Y2SeS2 in Pnma | the study of doping limits (r2SCAN, against HSE06's band edges) | p-type doping limit relative to the valence band maximum -0.09 eV | n-type doping limit below the conduction band minimum -1.26 eV
Cs2(N3)Br in I4/mmm, (301) surface | r2SCAN+rVV10 | E$_{surf}$ 0.24 J m⁻²
AuScS2 in R-3m, interstitial H | the study of a defect (r2SCAN, against HSE06's band edges) | defect formation enthalpy at mid-gap E$_{F}$ under the growth conditions most favourable to the defect 1.76 eV
delafossite copper gallium oxide | hybrid DFT (HSE06) | atomic volume 11.0 A^3/atom; vs measured: volume 11.32 Å³/atom (diffraction)
Li$_{23}$N$_{8}$H in P3m1 | hybrid DFT (HSE06) | calculated bandgap energy 2.55 eV
LiZn$_{3}$InS$_{5}$ in P1 | DFT (r2SCAN) | compression modulus 60 GPa
LiPrCo$_{26}$Ni$_{14}$Al$_{4}$B$_{12}$(0001) surface in R3m | RPBE | adsorption energy of atomic hydrogen at the GGA-RPBE level -0.46 eV
Cu$_{2}$S (copper(I) sulfide) in P4$_{3}$2$_{1}$2, (102) face | DFT (r2SCAN) | E$_{vac}$ − E$_{VBM}$ 4.58 eV
Y$_{2}$Ge$_{2}$O$_{7}$ (yttrium pyrogermanate) in C2/m | DFT (r2SCAN) | compression modulus 132 GPa
ZrZnSb2 in Pmmn, (001) surface, slab: large | BEEF-vdW, on RPBE's structures | energy of adsorption E$_{ad}$ of hydrogen at the BEEF-vdW level 0.24 eV | E$_{ads}$ of OH (BEEF-vdW) 0.45 eV | ΔΔE_ads(H − OH) from DFT with BEEF-vdW -0.21 eV
MgRhGa$_{2}$ in Cmcm | DFT (r2SCAN) | compression modulus 103 GPa
YCu$_{3}$O$_{6}$ in C2/m | r2SCAN+U+rVV10 | compression modulus 129 GPa
BeSiN$_{2}$ (beryllium silicon nitride) in P2$_{1}$2$_{1}$2$_{1}$ | hybrid DFT (HSE06) | formation enthalpy -1.27 eV atom⁻¹
Mg$_{7}$Cd$_{8}$SnSi$_{16}$P$_{32}$ in P2, treated as non-magnetic | r2SCANh | formation enthalpy -0.37 eV atom⁻¹
Zr$_{2}$Re$_{7}$N$_{14}$ in Cmcm | DFT (r2SCAN) | formation enthalpy -0.49 eV atom⁻¹
YScSn in I4/mmm | DFT-PBEsol (remark: the magnetic order is undecided) | net magnetic moment μ 0.09 μB per atom